BaCoF4 in Cmc21 by PBE (remark: in its own antiferromagnetic order) => magnetic moment per atom 0.0 μ_B/atom
DyFeO3 orthoferrite by RPBE (remark: in its own antiferromagnetic order; 4f moments left out) => magnetic moment per atom 0.0 μ_B/atom
ThMn12-type TiBe12 by B3LYP => magnetic moment per atom 0.0 μ_B/atom
Cu2MnIn in Fm-3m by BLYP => magnetic moment per atom 0.9 μ_B/atom [experiment: saturation moment per atom = 1 μB (moment per Mn)]